With r2SCAN meta-GGA, we obtain for Fe6Li3Ge4 in No. 71 an enthalpy of formation of -0.02 eV/atom.
With vdW-DF-cx, we obtain for Sr3Ba6Na4Rb2Te12 in No. 146 a volume of 37.8 Å^3/atom.
With HSE06+D3, we obtain for PtBi4Tl2O8 in No. 2 a net spin moment of 0.00 μB/atom.
With r2SCAN meta-GGA, we obtain for indium(II) selenide in No. 58 a compression modulus of 25 GPa. Experimentally, InSe (3-layer polytype, R3m) has a bulk modulus of 35 GPa (ultrasonic measurement).
Calculations on TiRh3Ir8 in P-3m1 with r2SCAN meta-GGA yield a ρ_calc of 18.57 g/cm3, an energy relative to competing phases of 27 meV per atom, a cohesive energy per atom of 6.75 eV/atom and a total density of states (TDOS) at E_F of 0.79 per eV per atom.
Calculations on chalcopyrite zinc germanium diarsenide in No. 122 with HSE06 hybrid DFT yield a computed band gap of 0.98 eV. In experiments on ZnGeAs2 (I-42d), the band gap is 1.15 eV (chalcopyrite, at Γ).
Calculations on Ta3YO9 in No. 11 with G0W0 with spin-orbit coupling yield a computed band gap of 5.23 eV.
Calculations on Pt16Ni16Ge6Si24BAs in No. 1 with r2SCAN meta-GGA yield a compression modulus of 175 GPa.
With r2SCAN meta-GGA, we obtain for HfTiO4 in Pca21 a compression modulus of 154 GPa. Experimentally, HfTiO4 (columbite-type (alpha-PbO2), disordered cations, Pbcn) has a bulk modulus of 147 GPa (ceramic, 300 K, high-pressure x-ray diffraction).
Calculations on TcNbTe in No. 216 with HSE06 hybrid DFT yield a computed direct band gap of 1.54 eV and a computed band gap with SOC of 0.58 eV.
With r2SCAN meta-GGA, we obtain for Hf24Si7PoO64 in No. 111 an enthalpy of formation of -3.51 eV/atom.
With r2SCAN meta-GGA, we obtain for Au2Nb5 in No. 139 a ρ_calc of 11.40 g/cm3, an energy relative to competing phases of 32 meV per atom, a cohesive energy per atom of 5.69 eV/atom and a total density of states (TDOS) at E_F of 0.92 per eV per atom.
With DFT-LDA, we obtain for Au2Pt3La in No. 160 a ρ_calc of 17.17 g/cm3, an energy relative to competing phases of 9 meV per atom and a total density of states (TDOS) at E_F of 0.39 per eV per atom.
Calculations on Be5Na2O6 in No. 115 with DD-RSH-CAM yield a computed band gap of 7.92 eV.
With HSE06 hybrid DFT, we obtain for Sc3InO6 in Pcca a computed direct band gap of 4.89 eV.
With HSE06 hybrid DFT, we obtain for GaMg2SbO6 in No. 146 a computed direct band gap of 4.66 eV and a computed band gap with SOC of 4.52 eV.
Calculations on BaAu2SiSe4 in I222 with r2SCAN+rVV10 yield a shear modulus G of 11 GPa and a modulus of elasticity of 30 GPa.
With HSE06, as a correction to r2SCAN+rVV10, we obtain for a (001)-oriented In3AgSb2Te2 surface in No. 115 a HSE06 ionisation potential (IP) of 5.07 eV and an EA (HSE06, most stable surface) of 4.45 eV.
Calculations on BiCa4Sr12As3Te10 in No. 6 with r2SCAN+rVV10 yield a ρ_calc of 4.55 g/cm3, an energy relative to competing phases of 40 meV per atom and a cohesive energy per atom of 4.06 eV/atom.
Calculations on Ba3SbTe in P3m1 with r2SCAN+rVV10 yield a ρ_calc of 4.09 g/cm3, an energy relative to competing phases of 179 meV per atom, a cohesive energy per atom of 3.73 eV/atom and a total density of states (TDOS) at E_F of 0.40 per eV per atom.
Calculations on Sr2CuSF3 in P4/nmm with the study of doping limits (r2SCAN, against HSE06's band edges) yield a lowest Fermi level attainable by p-type doping, referenced to the VBM of -0.55 eV and an n-type pinning energy below the CBM of 2.01 eV.
With r2SCAN meta-GGA, we obtain for the (110) surface of Li2Fe3Ir8Al3 in Pm-3m a surface energy σ of 2.45 J/m².
With r2SCAN+rVV10, we obtain for CsY30N30 in C2/m a shear modulus G of 114 GPa and a modulus of elasticity of 274 GPa.
Calculations on alpha-trimagnesium diarsenide with r2SCAN+rVV10 yield a ρ_calc of 3.16 g/cm3, an energy relative to competing phases of -205 meV per atom and a cohesive energy per atom of 3.09 eV/atom. In experiments on it, the density is 3.148 g/cm³ (Mn2O3 type).
Calculations on tin monotelluride in No. 62 with r2SCAN+rVV10 yield a ρ_calc of 6.35 g/cm3, an energy relative to competing phases of 13 meV per atom and a cohesive energy per atom of 3.26 eV/atom. When SnTe (Fm-3m) is measured, the density is 6.15 g/cm³ (solid at the melting point) and the cohesive energy is 568 kJ/mol (heats of formation).
With r2SCAN meta-GGA, we obtain for Ho2ZnS2O14Te2 in No. 2 (remark: 4f levels left out) a computed band gap of 4.61 eV.
Calculations on a (0001)-oriented Ti3RhSe6 surface in No. 148 with r2SCAN meta-GGA (remark: on (0001), with the saddle 0.08 eV below the gas) yield a H2 dissociation barrier starting from the gas-phase molecule at the r2SCAN level of 0 eV.
With r2SCAN+rVV10, we obtain for orthorhombic silicon(IV) sulfide a compression modulus of 17 GPa.
With r2SCAN meta-GGA, we obtain for LaPt4Ga in Cmmm a ρ_calc of 14.89 g/cm3, an energy relative to competing phases of -38 meV per atom, a cohesive energy per atom of 5.90 eV/atom and a total density of states (TDOS) at E_F of 0.27 per eV per atom.
Calculations on Al2NiCa in No. 63 with r2SCAN+rVV10 yield a volume of 18.4 Å^3/atom.
Calculations on Cd6Si2As5Cl5 in No. 5 with r2SCAN meta-GGA yield a ρ_calc of 4.62 g/cm3, an energy relative to competing phases of 26 meV per atom and a cohesive energy per atom of 2.70 eV/atom.
Calculations on Rb5Ti4O6F9 in P-3m1 with HSE06 hybrid DFT yield a net spin moment of 0.00 μB/atom.